Simulation summary

HSE06 hybrid DFT gives 1T-LiTiS2 in P-3m1 a calculated minimum direct band gap of 1.77 eV and a ρ of 2.99 g/cc.

HSE06 hybrid DFT predicts that RbSTl in #62 has a calculated minimum direct band gap of 2.45 eV.

HSE06 hybrid DFT gives CsNaTl2W2O8 in P-3m1 a calculated minimum direct band gap of 5.40 eV, a ρ of 6.44 g/cc and a formation energy with respect to competing phases of -7 meV per atom.

r2SCANh predicts that LiSe$_2$Y in #166 has a calculated minimum direct band gap of 3.74 eV, a ρ of 4.55 g/cc and a formation energy with respect to competing phases of -49 meV per atom.

HSE06 hybrid DFT gives AgBaYTe3 in Cmcm a calculated minimum direct band gap of 1.68 eV.

HSE06 hybrid DFT predicts that Br$_6$Cs$_2$GaIn in #225 has a calculated minimum direct band gap of 1.56 eV.

r2SCAN meta-GGA gives F$_6$PdSr in #166 a calculated minimum direct band gap of 2.56 eV.

HSE06 hybrid DFT predicts that S$_3$SnTl$_4$ in #9 has a calculated minimum direct band gap of 1.52 eV.

r2SCAN meta-GGA gives F$_5$RbSi in #33 a calculated minimum direct band gap of 8.28 eV.

HSE06 hybrid DFT gives Cl$_6$IScZr$_2$ in #149 a calculated minimum direct band gap of 0.37 eV.

HSE06 hybrid DFT predicts that Be$_2$F$_2$O$_4$S in #5 has a calculated minimum direct band gap of 9.21 eV.

r2SCAN meta-GGA gives CsCuF$_3$ in #60 a calculated minimum direct band gap of 1.65 eV.

HSE06 hybrid DFT predicts that Ag$_2$Cs$_2$P$_2$Zn in #12 has a calculated minimum direct band gap of 2.51 eV, a ρ of 3.88 g/cc and a formation energy with respect to competing phases of -17 meV per atom.

HSE06 hybrid DFT gives HgSb$_2$Te$_5$Tl$_2$ in #160 a calculated minimum direct band gap of 0.62 eV.

HSEsol predicts that Na2AuP in Cmcm has a calculated minimum direct band gap of 0.73 eV, a calculated band gap including spin-orbit coupling of 0.57 eV, a ρ of 5.40 g/cc and a formation energy with respect to competing phases of -94 meV per atom.

HSE06 hybrid DFT predicts that LaMoO$_6$Sb in #113 has a calculated minimum direct band gap of 4.13 eV.

r2SCAN meta-GGA predicts that Co$_2$LuO$_6$Tl in #26 has a calculated minimum direct band gap of 1.00 eV.

HSE06 hybrid DFT gives KO$_2$Tl in #140 a calculated minimum direct band gap of 2.10 eV.

HSE06 hybrid DFT predicts that CaCs$_2$O$_4$ in #141 has a calculated minimum direct band gap of 2.97 eV.

r2SCANh gives Ca$_2$IP$_3$ in #15 a calculated minimum direct band gap of 1.92 eV and a ρ of 2.81 g/cc.

HSE06 hybrid DFT predicts that AsBeGaTe in #31 has a calculated minimum direct band gap of 2.32 eV.

HSE06 hybrid DFT predicts that Fe$_2$Ge$_2$O$_7$ in #12 has a calculated minimum direct band gap of 3.78 eV and a ρ of 4.82 g/cc.

r2SCAN+rVV10 gives copper(II) iodate (Cu(IO$_3$)$_2$) in #11 a calculated minimum direct band gap of 1.21 eV.

HSE06 hybrid DFT predicts that SnP2S6 in R3 has a calculated minimum direct band gap of 2.37 eV.

DFT (PBE) predicts that CuSCN in P63mc has a calculated minimum direct band gap of 2.24 eV. When CuSCN (rhombohedral beta-CuSCN, R3m) is measured, the smallest direct gap is 3.84 eV (film, UV-vis absorption).

HSE06 hybrid DFT gives CaLu2HfO6 in P-1 a calculated minimum direct band gap of 4.61 eV.

r2SCAN meta-GGA gives CoH$_6$Li$_5$Mn$_2$P$_2$ in #12 a calculated minimum direct band gap of 1.81 eV.

HSE06 hybrid DFT predicts that GdNdO$_3$ in #36 (remark: 4f levels left out) has a calculated minimum direct band gap of 4.45 eV.

HSE06 hybrid DFT predicts that sodium yttrium carbonate (NaY(CO$_3$)$_2$) in #148 has a calculated minimum direct band gap of 6.89 eV, a ρ of 3.13 g/cc and a formation energy with respect to competing phases of -2 meV per atom.

HSE06 hybrid DFT gives CuHfNS in #129 a calculated minimum direct band gap of 1.92 eV.

r2SCAN+U+rVV10 gives GaMnO$_3$ in #12 a calculated minimum direct band gap of 1.28 eV.

HSE06 hybrid DFT predicts that β-LiO$_2$Rh has a calculated minimum direct band gap of 3.39 eV.